First-principles data

PBEsol gives the (11-20) surface of barium calcium fluoride (Ba2CaF6) (space group P-3m1) (8.5 Å slab) an EA of 0.80 eV.
HSE06@PBE predicts that the (010) surface of Al4P2AsSb (space group Cm) (4.1 Å film) has an EA of 3.42 eV.
PBE+D3 predicts that the (11-20) surface of AlBN2 (space group R3m) (8.5 Å slab) has an EA of 2.61 eV.
PBEsol+D3 gives the (110) surface of 3C-SiC (space group F-43m) (6.2 Å film, hydrogen-capped) an EA of 2.64 eV.
PBEsol+D3(BJ) gives the (11-20) surface of zinc silicon nitride (ZnSiN2) (space group P3m1) (6.1 Å slab) an EA of 4.11 eV.
PBE predicts that a sheet of InBiPBr (under +2% of biaxial strain in its plane) (remark: doubtful) has an EA of 4.97 eV.
PBEsol gives the (100) surface of Ga3As2Sb (space group C2) (6.2 Å slab) an EA of 4.77 eV.
PBE predicts that the (001) surface of α-cristobalite silicon dioxide (6.9 Å slab) has an EA of 4.20 eV. Measurements on SiO2 (phase not stated) find an electron affinity of 0.9 eV.
PBEsol predicts that the (11-20) surface of indium aluminum nitride (InAlN2) (space group P3m1) (9.9 Å slab) has an EA of 4.33 eV.
PBE predicts that a free-standing 2D crystal of molybdenum(IV) sulfide (MoS2) has an EA of 4.30 eV.
PBEsol gives the (11-20) surface of indium gallium antimonide (InGa4Sb5) (space group R3m) (4.4 Å slab) an EA of 3.89 eV.
PBE predicts that the (11-20) surface of Li2ClI (space group R-3m) (4.0 Å film) has an EA of 2.08 eV.
r2SCAN gives a free-standing 2D crystal of ZrHfP2I2 an EA of 4.33 eV.
HSE06@PBE gives a free-standing 2D crystal of monoclinic indium monoselenide (4 ML) an EA of 3.95 eV. Experiment gives InSe (layered, R3m) an electron affinity of 4.45 eV (few layers).
PBE gives the (11-20) surface of AlIn2Sb2As (space group P3m1) (6.6 Å slab) an EA of 4.46 eV.
vdW-DF-cx predicts that the (11-20) surface of magnesium tin arsenide (MgSnAs2) (space group R3m) (4.3 Å slab) has an EA of 4.24 eV.
PBEsol gives the (11-20) surface of WZ indium(III) phosphide (14.7 Å slab) an EA of 4.27 eV. Experimentally, InP (zincblende, F-43m) has an electron affinity of 4.35 eV (300 K).
PBE gives the (0001) surface of β-silicon nitride (space group P6_3/m) (4.4 Å slab) an EA of 4.58 eV. As measured, Si3N4 (amorphous) has an electron affinity of 2.1 eV.
r2SCAN gives the (110) surface of B3 aluminium phosphide (9.7 Å slab) an EA of 4.69 eV.
r2SCAN predicts that the (100) surface of cadmium mercury sulfide (CdHgS2) (space group Pca2_1) (7.2 Å slab) has an EA of 4.38 eV.
HSE06@PBE gives the (110) surface of antifluorite lithia (14.7 Å slab) an EA of 1.29 eV.
HSE06@PBE gives the (0001) surface of Na3As-type sodium phosphide (13.2 Å slab) (remark: doubtful: the k-mesh, or the interpolation on it, may be too coarse) an EA of 1.98 eV.
revTPSS predicts that the (11-20) surface of Al2PAs (space group R3m) (13.8 Å slab) has an EA of 4.65 eV.
PBE gives the (001) surface of titania(B) (12.7 Å slab) an EA of 4.40 eV. When TiO2 (rutile, P42/mnm) is measured, the electron affinity is 4 eV (single crystal, vacuum-reduced n-type, derived using Au work function 4.9 eV, Au Schottky barrier height).